DFT results

Q: What does PBEsol+SOC give for ordered Zn0.75Mg0.25 [P63/mmc] (in the unit cell of Zn3Al)?
A: The density of electronic states g(E) within roughly 0.2 eV on either side of the Fermi level is 0.304 states/eV per atom.

Q: What does DFT-HSE06 give for cubic double perovskite Ba2MgWO6?
A: The E_f is -2.8 eV/atom.

Task: estimate the DFT-HSE06 result for ordered Cd0.25Zn0.75Se0.75Te0.25 [R3m].
Answer: E_f -0.8 eV/atom

Task: estimate the DFT-HSE06 result for InGeTe2 [R-3m] (+1% uniaxial strain along [1-100]).
Answer: density of electronic states g(E) within roughly 0.2 eV on either side of the Fermi level 0.359 states/eV per atom, average electron speed at the Fermi level 8.510 10⁵ m/s, elastic strain energy 0.539 meV per atom and uniaxial stress (tension positive) 0.576 GPa

Task: estimate the DFT-r2SCAN result for Ti2Cr [Cmcm] (under biaxial strain of -0.5% in the (001) plane).
Answer: density of electronic states g(E) within roughly 0.2 eV on either side of the Fermi level 1.272 states/eV per atom, elastic strain energy 0.378 meV per atom and direction-averaged in-plane stress σ_ip (positive for tension) -1.087 GPa

Q: What does AM05 give for LaAu2In2 [I4/mmm]?
A: The calculated VBM–CBM gap is 0.0 eV.

When unstrained YSi2 (P6/mmm) is measured, the volume is 17.71 Å³/atom (diffraction).
Q: What does DFT-r2SCAN give for YSi2 [P6/mmm] (+0.8% uniaxial deformation along [0001])?
A: The volume is 19 Å3/atom.

As measured, BaZrO3 (Pm-3m) has a highest zone-centre phonon of 516 cm⁻¹ (cubic perovskite, single crystal, infrared reflectivity with Kramers-Kronig analysis).
Task: estimate the DFT (LDA) result for cubic BaZrO3 (remark: without LO-TO splitting).
Answer: maximum zone-center phonon frequency (no LO-TO splitting) 524 1/cm

Q: What does DFT-HSE06 give for CaSe2 [C2/c]?
A: The calculated VBM–CBM gap is 1.3 eV.

Q: What does DFT-PBEsol give for Ca6ZrSe8 [Fm-3m]?
A: The E_f is -1.9 eV/atom.

Task: estimate the DFT-PBEsol result for rock-salt YP [Fm-3m].
Answer: Hill-averaged shear modulus G_H 62.84 GPa, E_VRH 153.5 GPa, c11 221.0 GPa, c12 27.19 GPa, c44 46.69 GPa and maximum zone-centre phonon frequency ω_max of the modelled cell 288.8 1/cm

Task: estimate the DFT-r2SCAN result for CdBe5S5Se [P3m1].
Answer: hole effective mass (harmonic mean over directions) 0.691 m0

Task: estimate the TASK result for SrO3 [Aea2] (under +3% shear between [100] and [010]).
Answer: calculated VBM–CBM gap 3.7 eV

Task: estimate the DD-RSH-CAM result for ordered Cs0.25Rb0.5K0.25H [P4/mmm] (under biaxial strain of -3% in the (001) plane).
Answer: calculated VBM–CBM gap 4.9 eV

Task: estimate the PET-OMat-S (machine-learned potential) result for LaPdGe [I41md].
Answer: volume 23 Å3/atom

Task: estimate the DFT-PBEsol result for Ta3Nb4 [I4/mmm] (under biaxial strain of -1.6% in the (001) plane) (remark: without LO-TO splitting).
Answer: maximum zone-center phonon frequency (no LO-TO splitting) 209 1/cm

Q: What does AM05 give for BaZnCu2P2 [P-3m1] (remark: doubtful: it includes the strain energy of another functional's geometry)?
A: The E_f is -0.4 eV/atom.

Task: estimate the DFT-PBEsol result for ordered MoGe0.25Sn0.75 [P-43m].
Answer: volume 27 Å3/atom

Q: What does PET-OMat-S (machine-learned potential) give for Zn3S2Se [I-4m2] (under biaxial strain of -1.5% in the (100) plane)?
A: The volume is 21 Å3/atom.

Task: estimate the DFT-HSE06 result for Ca3PdAg2 [P4/mmm] (remark: doubtful).
Answer: density of electronic states g(E) within roughly 0.2 eV on either side of the Fermi level 0.443 states/eV per atom

Task: estimate the DFT (LDA) result for Mg2Pt6C [Fm-3m].
Answer: E_f -0.5 eV/atom

Q: What does DFT-HSE06 give for Ni3In2Bi [P6/mmm] (remark: without LO-TO splitting)?
A: The maximum zone-center phonon frequency (no LO-TO splitting) is 230 1/cm.

Task: estimate the r²SCAN+rVV10 result for BaPbI [R-3m] (+2% uniaxial deformation along [11-20]).
Answer: calculated VBM–CBM gap 0.0 eV

Task: estimate the MS-B86bl result for MgNiP [P63/mmc].
Answer: calculated VBM–CBM gap 0.0 eV

Task: estimate the DFT-r2SCAN result for Zn6S2Te3Se [P1].
Answer: lowest q = 0 optical phonon frequency ν_opt (minus sign if imaginary) 52.28 1/cm

Experimentally, NbN (Fm-3m) has a volume of 10.57 Å³/atom (diffraction).
Task: estimate the TM result for rock salt NbN.
Answer: volume 11 Å3/atom

Task: estimate the DFT-r2SCAN result for Zr3SnO [Pm-3m].
Answer: volume 18 Å3/atom

Task: estimate the HISS result for ZrSnO4 [Cmmm] (at a pressure of 8 GPa).
Answer: volume 12 Å3/atom

Task: estimate the M06-SX result for Sb2S [P4/nmm].
Answer: density of electronic states g(E) within roughly 0.2 eV on either side of the Fermi level 0.314 states/eV per atom

Q: What does DFT-PBEsol give for LaPdSi [P-6m2] (+2.4% uniaxial deformation along [1-100]) (remark: without LO-TO splitting)?
A: The maximum zone-center phonon frequency (no LO-TO splitting) is 299 1/cm.

Task: estimate the DD-r²SCANH result for SrN3I [P21/m].
Answer: calculated VBM–CBM gap 5.3 eV

Task: estimate the MACE-MPA-0 (machine-learned potential) result for Ti4S5 [I4/m].
Answer: E_f -1.3 eV/atom